formula	space group	system	functional	remark	result	experimental value
body-centered cubic niobium	-	-	DFT (r2SCAN)	-	electronic density of states near the Fermi level (within about 0.4 eV) 1.365 states/eV per atom; unscreened plasma energy averaged over polarisation directions 9.151 eV; directionally averaged resistivity–mean free path product 4.017 10⁻¹⁶ Ω m²	plasma energy = 7.21 eV (from infrared Drude fit, optical), product of resistivity and mean free path = 3.72 10⁻¹⁶ Ω m² (the material constant of Mayadas et al.)
CdSn5O6	Pm	-	PBE+D3(BJ)	-	average layer-to-layer distance 4.683 Å	-
cuprite-type silver oxide	-	N at the O position (NO), 1-in-8 replacement	DFT-PBEsol	-	unit cell dimension a 4.689 Å; ⟨d⟩ from the doped site to its 4 NNs 1.977 Å; volumetric strain based on volume per atom -0.943 %	-
GeN4SiSn	-	thin (100)-oriented layer, ~14 Å thick, indexed on the ordered crystal's axes	DFT-PBEsol	-	ionization potential 5.0 eV	-
ZrTe2 (zirconium ditelluride)	P-3m1, #164	two-dimensional (2D) nanosheet, 1L	r2SCAN+D3(BJ)+SOC	-	WF 4.9 eV	-
LiCaAlF6	P312	(11-20) surface, 5.0 Å film	PBE0@PBE	-	calculated energy band gap 9.1 eV	bulk LiCaAlF6 (P-31c): band gap = 12.65 eV (single crystal, synchrotron VUV reflection and luminescence excitation spectra)
(100)-oriented MoNi4W surface	C2/m, #12	t_film = 11.4 Å	DFT-PBEsol	-	calculated energy band gap 0.0 eV	-
NiSi (nickel monosilicide)	Pmmn, #59	(001) face, t_film = 14.0 Å	DFT-PBEsol	-	electronic density of states near the Fermi level (within about 0.2 eV) 0.392 states/eV per atom	-
VCoNiSi3	R3m	-	DFT-PBE	doubtful	electron effective mass 3.14 mₑ	-
Pb4S2SeTe	R3m, #160	Br at the Se position (BrSe), 1-in-4 replacement	DFT (LDA)	doubtful: it includes the strain energy of another functional's geometry	substitution energy -0.2 eV	-
(11-20)-oriented Cl2LiNa surface	R-3m, #166	t_film = 9.4 Å	DFT-PBEsol	-	surface energy per unit area 0.3 J m⁻²	-
3R-molybdenum disulfide	-	two-dimensional (2D) nanosheet, 3 layers thick	PBE+D3(BJ)	doubtful	ionization potential 5.2 eV	MoS2 (2H monolayer, P63/mmc): ionisation energy = 6.02 eV (monolayer, UPS)
(100)-oriented marcasite-type iron diselenide surface	Pnnm, #58	t_film = 16.5 Å	DFT (LDA)	doubtful: it includes the strain energy of another functional's geometry	surface energy per unit area 1.9 J m⁻²	-
(010)-oriented MnPd4Zn surface	P21/m, #11	t_film = 4.1 Å	DFT (r2SCAN)	not the ground state	calculated energy band gap 0.0 eV	-
Ge2Sn	P3m1, #156	neutral F interstitial (F_{i}), Ge-rich case, periodic cell with 24 atoms	DFT (r2SCAN)	-	formation enthalpy -2.1 eV	-
NaCo5O3F5	Cm	neutral O vacancy (site 3 of 3), 28-atom cell, from the pure elements	DFT-PBE	not the ground state	formation enthalpy 3.1 eV	-